DFT results

At the LAK level, HfNaNbO6Sr in F-43m, #216 (remark: doubtful) shows a hole conductivity effective mass (directional harmonic mean) of 1.520 m_e.

At the GGA-PBEsol level, AlKSe2 in C2/c, #15 (constrained to the KFeSe2 lattice) shows a hole conductivity effective mass (directional harmonic mean) of 0.720 m_e.

At the LDA level, a sheet of Mo2S3Te (remark: doubtful) shows a hole conductivity effective mass (directional harmonic mean) of 0.766 m_e.

According to LDA, C4H6Cl10Si4 in P-1, #2 (external pressure of 8 GPa) has a hole conductivity effective mass (directional harmonic mean) of 1.557 m_e.

At the SOGGA11 level, FNS3 in Pc, #7 (remark: doubtful) shows a hole conductivity effective mass (directional harmonic mean) of 3.512 m_e.

According to PBEsol+D3, wurtz-kesterite Ag2S4SiZn (uniaxial strain ∥ [001]: +1.5%, transverse dimensions constant) has a hole conductivity effective mass (directional harmonic mean) of 0.930 m_e.

At the r²SCAN level, O8Si3Ti in P2/m, #10 (biaxial ε∥ = +0.5%, (001) plane) shows a hole conductivity effective mass (directional harmonic mean) of 1.520 m_e, a strain energy of 0.592 meV atom⁻¹ and a mean biaxial stress (tension positive) of 2.582 GPa.

At the GGA-PBEsol level, α-C3Mg2 (remark: doubtful) shows a hole conductivity effective mass (directional harmonic mean) of 1.259 m_e.

At the GFN1-xTB (tight binding) level, ordered Ge0.75Si0.25C in P-6m2, #187 (under uniaxial strain of +2% in the [11-20] direction) (remark: doubtful: it relaxed to a cell whose proportions differ from the given one's by over 8%) shows a hole conductivity effective mass (directional harmonic mean) of 2.447 m_e, a strain energy of 6.697 meV atom⁻¹ and a uniaxial tensile stress (negative in compression) of 5.813 GPa.

At the r²SCAN level, Cd2GeN4Si in I-42m, #121 shows a hole conductivity effective mass (directional harmonic mean) of 1.446 m_e.

At the HSE level, Ba2BiKO5 in Immm, #71 (biaxial ε∥ = -1%, (010) plane) (remark: doubtful) shows a hole conductivity effective mass (directional harmonic mean) of 1.841 m_e.

At the HSE level, LiNbO3-type LiO3Ta ([0001]–[11-20] shear strain: +3.38%) (remark: doubtful) shows a hole conductivity effective mass (directional harmonic mean) of 1.934 m_e.

At the LDA level, Ba2CdO3 in I4/mmm shows a hole conductivity effective mass (directional harmonic mean) of 0.975 m_e.

At the MGGAC level, As2LaLi3 in P-3m1, #164 shows a hole conductivity effective mass (directional harmonic mean) of 0.530 m_e.

When MoSe2 (P63/mmc) is measured, the hole mass is 0.6 m_e (monolayer, 80 K, micro-ARPES). According to r²SCAN+D3(BJ), 3R-MoSe2 in R3m, #160 has a hole conductivity effective mass (directional harmonic mean) of 0.896 m_e.

At the AM05 level, AsCs2PSi in Ima2, #46 shows a hole conductivity effective mass (directional harmonic mean) of 0.741 m_e.

At the optPBE-vdW level, C6H16O4P2 in P-1 (remark: doubtful) shows a hole conductivity effective mass (directional harmonic mean) of 1.839 m_e.

According to vdW-DF2, IrO10Si4 in P4/ncc, #130 has a hole conductivity effective mass (directional harmonic mean) of 3.486 m_e and a largest atomic spin magnetic moment of 1.730 Bohr magnetons.

At the GGA-PBEsol level, Ag3C6CsK2 in C2/m, #12 shows a hole conductivity effective mass (directional harmonic mean) of 0.960 m_e.

At the r²SCAN level, BaO6Pt2Sr in P3m1, #156 shows a hole conductivity effective mass (directional harmonic mean) of 2.339 m_e.

At the GGA-PBEsol level, Cd2HgSTe4Zn2 in P1, #1 shows a hole conductivity effective mass (directional harmonic mean) of 0.138 m_e.

At the PBEsol+D3(BJ) level, Hg4Pb3Se2Te5 in R3m, #160 shows a hole conductivity effective mass (directional harmonic mean) of 0.181 m_e.

According to r²SCAN+rVV10, 1T-HfSe2 in P-3m1, #164 (uniaxial strain ∥ [1-100]: +4.5%, transverse dimensions constant) has a hole conductivity effective mass (directional harmonic mean) of 0.600 m_e, a strain energy of 18.68 meV atom⁻¹ and a uniaxial tensile stress (negative in compression) of 5.178 GPa.

At the LDA level, Al5As5GaSb in Pmm2, #25 shows a hole conductivity effective mass (directional harmonic mean) of 0.217 m_e.

According to rev-vdW-DF2, HgI in I4/mmm, #139 has a hole conductivity effective mass (directional harmonic mean) of 0.548 m_e.

At the r²SCAN level, B3 AlP shows a hole conductivity effective mass (directional harmonic mean) of 0.363 m_e.

At the GGA-PBEsol level, α-AgAlO2 (uniaxial strain ∥ [11-20]: +1.5%, transverse dimensions constant) (remark: doubtful) shows a hole conductivity effective mass (directional harmonic mean) of 1.145 m_e.

At the LDA level, CHF3 in P6_3, #173 (external pressure of 8 GPa) (remark: doubtful) shows a hole conductivity effective mass (directional harmonic mean) of 5.397 m_e.

At the MS0 level, C6H10Cl4N4Pt in P-1, #2 (remark: doubtful) shows a hole conductivity effective mass (directional harmonic mean) of 5.887 m_e.

According to GGA-PBEsol, MgZn4SSe4 in R3m (-1.5% biaxial strain in the (10-10) plane) has a hole conductivity effective mass (directional harmonic mean) of 0.315 m_e, a strain energy of 3.696 meV atom⁻¹ and a mean biaxial stress (tension positive) of -1.661 GPa.

At the GGA-PBEsol level, HgNa4P2 in R-3m, #166 (under uniaxial strain of +1.5% in the [0001] direction) shows a hole conductivity effective mass (directional harmonic mean) of 0.730 m_e, a strain energy of 0.947 meV atom⁻¹ and a uniaxial tensile stress (negative in compression) of 0.906 GPa.

According to LDA, C8H7BrO2Ru in P-1, #2 (remark: doubtful) has a hole conductivity effective mass (directional harmonic mean) of 7.455 m_e.